First-principles data

DFT-r2SCAN run on Ru3B2(0001) surface (P6_3/mmc, hexagonal), slab: large finished: r²SCAN ΔE_ads(N) = -0.86 eV, r²SCAN ΔE_ads(O) = -0.33 eV, r²SCAN adsorption energy difference ΔE_N* − ΔE_O* = -0.52 eV
r2SCAN+rVV10 run on TcPtP8F24(210) surface (P-43m, cubic) (remark: perhaps lowered by a distortion) finished: specific surface energy = 0.09 J m-2
r2SCAN+U run on CuNaO2 (C2/m, monoclinic) finished: weighted surface energy γ̄ (Wulff shape) = 0.60 J m-2, percentage of total facet area from the dominant form in the equilibrium morphology = 48 %, Wulff shape flatness = 2.44, elongation of the equilibrium morphology = 1.2, sphericity of the Wulff shape = 0.76, formation energy at a particle size of 5 nm = -1.076 eV atom⁻¹
DFT-r2SCAN run on Fe2Mn6V7(10-1) surface (P2/m, monoclinic) finished: WF = 4.20 eV
DFT-r2SCAN run on TiHfGaZn6O4N5(010) surface (Cc, monoclinic) (remark: on (010), C next to Hf, H to Hf and O) finished: energy barrier for dissociating gaseous CH4 on the surface (r²SCAN) = 0.05 eV, DFT-r2SCAN reaction barrier for CH4 dissociation from the adsorbed molecular precursor = 0.60 eV, E_TS for CH4 dissociation in r2SCAN = 0.05 eV
DFT-r2SCAN run on CoFeSi2(102) surface (P2_1, monoclinic) finished: WF = 4.74 eV
r2SCAN+rVV10 run on Ac2BaGeSe2 (P-3m1, trigonal) finished: net magnetic moment μ = 0.00 μB per atom
DFT-r2SCAN run on Hf3La2Te2 (I4/mmm, tetragonal) finished: volume = 28.0 Å3/atom
r2SCAN+rVV10 run on WZn3O6 (C2/c, monoclinic) finished: modulus of elasticity in shear = 53 GPa, tensile modulus = 141 GPa
RPBE run on AlB2 (P6/mmm), compare: mixture finished: V_RPBE = 8.75 Å3/atom, ΔE_f (RPBE) = -0.035 eV atom⁻¹; vs measured: formation enthalpy = -16 kcal/mol (298 K)
DFT-HSE06 run on Pb4TlCs3O6 (P2_1/m, monoclinic) finished: theoretical energy gap = 3.17 eV
r2SCAN+U run on MoMn3O6 (R-3, rhombohedral) finished: formation enthalpy = -2.00 eV atom⁻¹
DFT-r2SCAN run on CeBaO3 (Imma, orthorhombic) finished: volume = 17.2 Å3/atom; vs measured: CeBaO3 (Pnma): volume = 17.01 Å³/atom (diffraction)
r2SCAN+rVV10 run on Bi6Nb5Se16 (Cm) finished: net magnetic moment μ = 0.00 μB per atom
DFT-r2SCAN run on IrOs2W (P2/m, monoclinic) finished: modulus of elasticity in shear = 238 GPa, tensile modulus = 593 GPa
DFT-r2SCAN run on PtFe8 (I4/mmm, tetragonal) finished: bulk modulus = 188 GPa
DFT-r2SCAN run on ordered Na0.5Li1.5Mo3Se4 (R-3, rhombohedral) finished: modulus of elasticity in shear = 33 GPa, tensile modulus = 83 GPa
DFT-r2SCAN run on Zr17N18(0001) surface (R-3m, rhombohedral) (remark: on (0001), with the saddle 0.23 eV below the gas) finished: energy barrier for dissociating gaseous H2O on the surface (r²SCAN) = 0.00 eV
DFT-r2SCAN run on ErPdSn (Pnma) finished: volume = 21.5 Å3/atom
the study of adsorption in HSE06 (starting from r2SCAN+rVV10's structures) run on Ca3GeI2(001) surface (C2/m, monoclinic), slab: large finished: E_ads of CO (HSE06) = -0.50 eV
DFT-r2SCAN run on Lu3Ba3H2O6F (C2, monoclinic) finished: ε_∞ (r2SCAN) = 3.91
DFT-r2SCAN run on Li10Mg3Zn7N10 (P-4m2), (103) surface (remark: may be polar) finished: specific surface energy = 1.21 J m-2
DFT-r2SCAN run on NbCdLaSrO6(011) surface (P2_1, monoclinic) finished: specific surface energy = 1.18 J m-2
DFT-r2SCAN run on Pt2Re2N (P6_3/mmc, hexagonal) finished: volume = 13.0 Å3/atom
DFT-r2SCAN run on Mg5YSiH (P4/nmm, tetragonal) finished: formation enthalpy = -0.24 eV atom⁻¹
DFT-r2SCAN run on TiTa3Ni2 (Fmm2) finished: volume = 15.2 Å3/atom
DFT-r2SCAN run on CuRb3Si4 (Pmmn, orthorhombic) finished: net magnetic moment μ = 0.00 μB per atom
r2SCAN+rVV10 run on Ba3O8 (Cmmm, orthorhombic) finished: net magnetic moment μ = 0.00 μB per atom
DFT-r2SCAN run on GeSi9 (I-4) finished: density ρ = 2.66 g/cc, decomposition energy (negative if stable) = 3 meV atom⁻¹, cohesive energy = 4.59 eV atom⁻¹
DFT-r2SCAN run on PbGe51 (R3), (10-11) surface (remark: may be polar) finished: specific surface energy = 1.14 J m-2
DFT-r2SCAN run on MoV (Pm-3m, cubic) finished: density ρ = 8.54 g/cc, cohesive energy = 5.28 eV atom⁻¹, DOS(E_F) = 0.612 per eV per atom
DFT-r2SCAN run on Rh12InSb10Se13(10-11) surface (P3, trigonal) (remark: on the InSbSe4 side of (10−11), next to Rh) finished: DFT-r2SCAN reaction barrier for H2 dissociation from the adsorbed molecular precursor = 0.02 eV, E_TS for H2 dissociation in r2SCAN = -0.59 eV